Simulation summary

- Ge2Bi2S2Te3 (R3m, #160): rVV10 cell volume per atom 30.0 Å^3/atom
- MgTiIrIn (F-43m, #216): N12 cell volume per atom 16.2 Å^3/atom
- AsPO2F6 (P-1, #2), 2 GPa: rVV10 cell volume per atom 12.0 Å^3/atom
- PtZn2Al (Pmmn): PET-OMAD-S (machine-learned potential) cell volume per atom 14.1 Å^3/atom
- Ni4SnSiO8 (F-43m, #216): MACE-MPA-0 (machine-learned potential) cell volume per atom 10.6 Å^3/atom
- PbCd2SeTe2 (Cm): MACE-MPA-0 (machine-learned potential) cell volume per atom 38.0 Å^3/atom
- ZrHfNbN3 (P3m1, #156), ε_biax = -2.25% in the (0001) plane: hybrid DFT (HSE06) cell volume per atom 11.0 Å^3/atom
- tI16-B2CO: DFT (r2SCAN) cell volume per atom 6.4 Å^3/atom
- ScHfZr3 (Cm, #8): DFT (r2SCAN) cell volume per atom 23.2 Å^3/atom
- Ca2NiPdIn4 (Amm2, #38): DFT (r2SCAN) cell volume per atom 22.0 Å^3/atom
- Nb4Rh4SbAs3 (P-43m, #215): DFT (PBEsol) cell volume per atom 17.8 Å^3/atom
- SnGe5Si2 (Cmm2, #35): GFN1-xTB (tight binding) cell volume per atom 24.6 Å^3/atom
- wurtz-stannite Ag2ZnSiS4: DFT (r2SCAN) cell volume per atom 20.8 Å^3/atom
- Hf6PtAl2 (P-62m, #189): vdW-DF-cx cell volume per atom 19.7 Å^3/atom
- Li2GeSSe2 (Cmc21, #36): DFT (r2SCAN) cell volume per atom 22.7 Å^3/atom
- Li2CaMgCl6 (R3, #146): DFT-LDA cell volume per atom 20.0 Å^3/atom
- Co3IrSb4TeSe3 (R3, #146): hybrid DFT (HSE06) cell volume per atom 18.9 Å^3/atom
- CaLaPd2As2 (P-3m1, #164), uniaxial strain ∥ [11-20]: +3.6%: DFT (r2SCAN) cell volume per atom 22.1 Å^3/atom
- CuAu2BiIn (P3m1, #156): BEEF-vdW cell volume per atom 22.6 Å^3/atom
- hcp cadmium (P63/mmc, #194): DFT (r2SCAN) cell volume per atom 22.2 Å^3/atom; vs measured: volume 21.59 Å³/atom (diffraction)
- SrZnO2 (strontium zinc oxide) (Pnma, #62): SevenNet-0+D3(BJ) (machine-learned potential) cell volume per atom 13.8 Å^3/atom; vs measured: volume 13.90 Å³/atom (diffraction)
- SrCuBiSe3 (P21/m): r2SCAN+D3(BJ) cell volume per atom 26.0 Å^3/atom
- Sn2SeS3 (R-3m, #166): DFT (PBEsol) cell volume per atom 24.0 Å^3/atom
- TaNb2Co6Cu3 (Immm, #71): DFT (r2SCAN) cell volume per atom 12.2 Å^3/atom
- tetragonal PTO: DFT (PBEsol) (remark: doubtful: it relaxed to a cell whose proportions differ from the given one's by over 8%) cell volume per atom 12.7 Å^3/atom; vs measured: volume 12.66 Å³/atom (90 K, diffraction)
- CdIn2SiO6 (R-3): AM05 cell volume per atom 11.5 Å^3/atom
- monoclinic arsenic selenide (P21/c, #14): rVV10 cell volume per atom 26.7 Å^3/atom; vs measured: volume 25.62 Å³/atom (diffraction)
- Na2Li2CaP2 (R-3m, #166): DFT-LDA cell volume per atom 18.4 Å^3/atom
- CuAuSn (P42/mmc, #131): SevenNet-0 (machine-learned potential) (remark: doubtful: it relaxed to a cell whose proportions differ from the given one's by over 8%) cell volume per atom 20.0 Å^3/atom
- TiO2 (titanium dioxide) (R3m, #160): DFT-LDA cell volume per atom 10.6 Å^3/atom; vs measured: TiO2 (P42/mnm): volume 10.40 Å³/atom (diffraction)
- AlTe (R-3m), started as C2/m: rev-vdW-DF2 cell volume per atom 31.4 Å^3/atom
- BaSr2CaTe4 (P2/m): DFT (PBEsol) cell volume per atom 36.4 Å^3/atom